With r2SCAN+D3(BJ)-ATM, we obtain for trigonal ClCsO6Ti (P312) (biaxially strained by +2.4% in the (0001) plane) a volume of 15.8 Å³/atom.

Calculations on monoclinic Al2As2Cs2S (C2/m) (at p = 6 GPa) with DFT-PBEsol yield a lowest optical phonon at the zone centre (negative if imaginary) of 57.69 cm⁻¹.

With SevenNet-l3i5 (machine-learned potential), we obtain for cubic PtY (Pm-3m) a volume of 21.6 Å³/atom.

With r2SCAN-L, we obtain for monoclinic BiGaO3 (Cm) a hole mass (harmonic mean over directions) of 1.030 m_e.

With DFT-PBEsol, we obtain for monoclinic O12Se3Te (P2) a volume of 11.2 Å³/atom.

With DFT-PBEsol, we obtain for trigonal AgAu2Pd9 (P-3m1) a calculated band gap of 0.00 eV.

Calculations on hexagonal HfPt4YZn2 (P-6m2) with DFT (LDA) yield a formation energy of -0.93 eV/atom.

Calculations on cubic AsCuPd (F-43m) with DFT-PBEsol (remark: without LO-TO splitting) yield a highest zone-center phonon of 208 cm-1.

Calculations on hexagonal AuBa2CuP2 (P-6m2) with hybrid DFT (HSE06) (remark: without LO-TO splitting) yield a highest zone-center phonon of 215 cm-1.

With MACE-MPA-0 (machine-learned potential), we obtain for hexagonal Ag6AlZn (P-6m2) a formation energy of -0.05 eV/atom.

Calculations on monoclinic O7P2Sr2 (C2/m) (sheared by +2.25% between the [001] and [010] axes) with DFT (r2SCAN) yield a static dielectric constant of 7.9. When unstrained O7P2Sr2 (α, Pnma) is measured, the static permittivity is 7.1 (ceramic, at microwave frequency).

With DFT (LDA), we obtain for orthorhombic BiGaSe4 (Cmmm) a formation energy of 0.04 eV/atom.

Calculations on hexagonal AlGeK (P-6m2) with TASK (remark: doubtful) yield a hole mass (harmonic mean over directions) of 0.230 m_e.

Calculations on monoclinic IrPt2V3 (C2/m) with PET-OMat-S (machine-learned potential) yield a shear modulus (Hill average) of 126.1 GPa, a Young's modulus (Hill average) of 322.2 GPa, a Poisson's ratio (Hill average) of 0.278, a longitudinal speed of sound in a polycrystal of 5.334 km/s, a transverse speed of sound in a polycrystal of 2.960 km/s and an elastic Debye temperature of 406.0 K.

Calculations on orthorhombic CoTi3 (Immm) (sheared by +3% between the [100] and [001] axes) with CHGNet 0.3.0 (machine-learned potential) yield an energy relative to the unstrained cell of 1.312 meV/atom and a shear stress of 1.058 GPa.

With PET-MAD-S 1.6+D3(BJ) (machine-learned potential), we obtain for monoclinic F5K2LiRb2 (C2/m) a lowest optical phonon at the zone centre (negative if imaginary) of -208.2 cm⁻¹.

With DFT (r2SCAN), we obtain for TiNbCN (Pmma) a formation energy of -1.17 eV/atom.

With RS-DDH, we obtain for PoGa2S4 (I4/m) (+1.2% biaxial strain in the (001) plane) a calculated smallest direct gap of 2.952 eV.

With hybrid DFT (HSE06), we obtain for monoclinic CuNiO2 (C2/m) (biaxially strained by -1% in the (001) plane) (remark: doubtful) a magnetic moment of 0.25 μB/atom.

With DFT-PBEsol, we obtain for Al3AsSb2 (Imm2) (at 6 GPa) a lowest optical phonon at the zone centre (negative if imaginary) of 49.72 cm⁻¹, a mean lattice thermal conductivity at 300 K of 21.53 W/(m K) and a mean lattice thermal conductivity at 300 K with a single isotope of each element of 21.84 W/(m K).

With PET-OMat-S+D3(BJ) (machine-learned potential), we obtain for tetragonal Ag2BaSe4Si (I-42m) a formation energy of -0.77 eV/atom.

Calculations on orthorhombic AlMoV2 (Ama2) with DFT-PBEsol yield a density of states within about 0.2 eV of the Fermi level of 1.294 states/eV per atom, a shear modulus (Hill average) of 56.55 GPa, a Young's modulus (Hill average) of 154.6 GPa, a Poisson's ratio (Hill average) of 0.367, a longitudinal speed of sound in a polycrystal of 6.329 km/s and a transverse speed of sound in a polycrystal of 2.903 km/s.

Calculations on hexagonal SeSn (P63mc) with hybrid DFT (HSE06) (remark: doubtful: it includes the strain energy of another functional's geometry) yield a formation energy of -0.38 eV/atom. Experiment gives SeSn (Pnma) a formation enthalpy of -91 kJ/mol (298 K, thermochemical tables).

With DFT-PBEsol, we obtain for tetragonal BeCN2 (I-4m2) (at p = 5 GPa) a lowest optical phonon at the zone centre (negative if imaginary) of 356.2 cm⁻¹.

With r2SCAN+D3(BJ)-ATM+SOC, we obtain for orthorhombic AgTe2Y (P212121) a formation energy of -1.08 eV/atom.

Calculations on Cu3As2O8 (P-1) with HSEsol (remark: not the ground state) yield a largest spin moment on one atom of 0.783 μB.

Calculations on LaRh2Si2N (I4/mmm) (+3% biaxial strain in the (100) plane) with PET-OMAD-S (machine-learned potential) yield an energy relative to the unstrained cell of 21.15 meV/atom and a mean in-plane stress, positive in tension of 7.112 GPa.

Calculations on orthorhombic CHfN2V3 (Imm2) with DFT-PBEsol (remark: doubtful: two programs disagree under PBEsol) yield a formation energy of -0.97 eV/atom.

With HSEsol, we obtain for tetragonal Ga7PSb6 (I-4m2) a calculated band gap of 0.72 eV.

Calculations on tetragonal Ca2NSbZn (P4/mmm) with PET-MAD-S 1.6 (machine-learned potential) yield a volume of 20.0 Å³/atom.

Calculations on tetragonal Cl2Fr2K2O (I4/mmm) with DFT-PBEsol (remark: doubtful) yield a static dielectric constant of 9.8.

Calculations on TaAg2Cu3 (P4mm) (at 8 GPa) with HSEsol+SOC yield a density of states within about 0.2 eV of the Fermi level of 0.415 states/eV per atom.